Q: What does r2SCAN give for InAl3P2SbAs [Amm2] (under 1.5 GPa pressure) (remark: without LO-TO splitting)?
A: The highest phonon wavenumber at q = 0 (without LO–TO splitting) is 400 cm⁻¹.

Q: What does PBEsol+D3 give for CsRb2Au3Bi2 [R-3m]?
A: The conduction-band effective mass is 0.31 mₑ.

Q: What does r2SCAN give for YAsO4 [I4_1/a] (using the ScAsO4 cell parameters)?
A: The lowest ω_opt(Γ) (< 0 if imaginary) is 163.9 cm⁻¹.

Task: estimate the PBEsol result for YAg2Ga2 [I4/mmm].
Answer: average volume per atom 19.0 Å³ per atom

Task: estimate the PBEsol result for AgIn2Sn [Cm] (remark: doubtful).
Answer: mean density of states in a window of roughly ±0.2 eV centred on E_F 0.424 states/eV per atom

Q: What does HSE06 give for Zr5Mo [C2/m]?
A: The mean density of states in a window of roughly ±0.2 eV centred on E_F is 0.909 states/eV per atom.

Q: What does PBEsol give for BaSrAsI [R3m] (remark: without LO-TO splitting)?
A: The highest phonon wavenumber at q = 0 (without LO–TO splitting) is 146 cm⁻¹.

Q: What does optB88-vdW give for Mg2AuAs [Fm-3m]?
A: The lowest ω_opt(Γ) (< 0 if imaginary) is 56.14 cm⁻¹.

Q: What does HSE06+D3 give for CdI2-type HfSe2 (uniaxially strained by -1.6% along [1-100])?
A: The calculated band gap is 0.96 eV.
As measured, unstrained HfSe2 (P-3m1) has a band gap of 1.1 eV.

Task: estimate the PBEsol result for Y3CuZrS7 [P6_3mc].
Answer: bulk modulus K 67 GPa

Task: estimate the r2SCAN result for Mn3HgTe4 [R3m] (remark: not the ground state).
Answer: hole effective mass (harmonic mean over directions) 0.156 mₑ and largest on-site spin moment 4.645 Bohr magnetons

Q: What does PBEsol+DMFT give for Pt3Rh [Cmmm]?
A: The calculated band gap is 0.00 eV.

Q: What does SCAN+rVV10 give for YCo2Ni2Sn [Cmmm]?
A: The mean density of states in a window of roughly ±0.4 eV centred on E_F is 0.710 states/eV per atom, the spin polarization P close to the Fermi level is -16.92 % and the largest on-site spin moment is 1.748 Bohr magnetons.

Q: What does PBEsol give for CaMgPd2Al2 [P-3m1]?
A: The lowest ω_opt(Γ) (< 0 if imaginary) is 82.95 cm⁻¹, the e-ph resistivity at room temperature (I ∥ ab) is 10.76 μΩ cm, the c-axis electron-phonon resistivity at room temperature is 42.21 μΩ cm, the electron-phonon coupling parameter is 0.584 and the conduction-electron mean free path at room temperature is 8.610 nm.

Q: What does PET-MAD-S 1.6 (machine-learned potential) give for MgHg2Zn2Te5 [R3m]?
A: The formation enthalpy is -0.52 eV per atom.

Q: What does LDA give for ordered LiSe0.75S0.25 [P3m1] (applied [0001]–[11-20] shear of +5.4%)?
A: The strain energy E_s is 1.025 meV/atom and the shear stress σ_s is 0.303 GPa.

Q: What does TM give for InGa2AlP4 [I-42m]?
A: The average volume per atom is 21.3 Å³ per atom.

Q: What does r2SCAN give for MoNiGa [P-62m]?
A: The mean density of states in a window of roughly ±0.2 eV centred on E_F is 1.169 states/eV per atom.

Task: estimate the PET-OMAD-S+D3(BJ) (machine-learned potential) result for La4LuSc3O12 [P-1].
Answer: ω_max(Γ) of the simulation cell 625.5 cm⁻¹ and mixing enthalpy with respect to Pnma LaLuO3 and Pnma LaScO3 1.087 meV/atom

Q: What does r2SCAN give for CaLa2HfO6 [R3]?
A: The conduction-band effective mass is 1.02 mₑ.

Task: estimate the HSE06+D3 result for LaH2Br [R-3m] (at 4.5 GPa).
Answer: volumetric change -10.57 %

Task: estimate the r2SCAN+D4 result for AlAs ((111)-plane biaxial strain: -1%).
Answer: static relative permittivity 10.0
Experiment gives unstrained AlAs (F-43m) a static permittivity of 10.06 (300 K).

Q: What does PBEsol give for TaAgPtNi [I-4m2]?
A: The bulk modulus K is 231 GPa.

Task: estimate the r2SCAN result for InAlS3 [R3c] (uniaxially strained by -4.5% along [0001]).
Answer: average volume per atom 19.1 Å³ per atom

Task: estimate the HSE06 result for Na2BaSrBi2 [P-4m2].
Answer: lowest ω_opt(Γ) (< 0 if imaginary) 43.68 cm⁻¹

Q: What does MGGAC give for LiAgSe [Cmme] (remark: doubtful)?
A: The conduction-band effective mass is 0.53 mₑ.

Q: What does PBEsol give for perovskite KTaO3 (applied [110]–[001] shear of +1.2%)?
A: The lowest ω_opt(Γ) (< 0 if imaginary) is 39.19 cm⁻¹.

Task: estimate the optB86b-vdW result for Mg3MoAs4 [Pmn21].
Answer: conduction-band effective mass 0.96 mₑ

Task: estimate the PET-MAD-S 1.6 (machine-learned potential) result for In3GaAs3Sb [Pm].
Answer: average volume per atom 28.5 Å³ per atom

Q: What does LDA give for InGaPSb [P222_1]?
A: The average volume per atom is 26.1 Å³ per atom.

Q: What does HSE06 give for ordered Cd0.75Zn0.25Se [R3m] (under 4 GPa pressure)?
A: The calculated minimum direct energy gap is 1.706 eV.

Q: What does r2SCAN give for GaAl2P2As [I-4m2] (uniaxially strained by +4.5% along [110])?
A: The calculated band gap is 1.67 eV.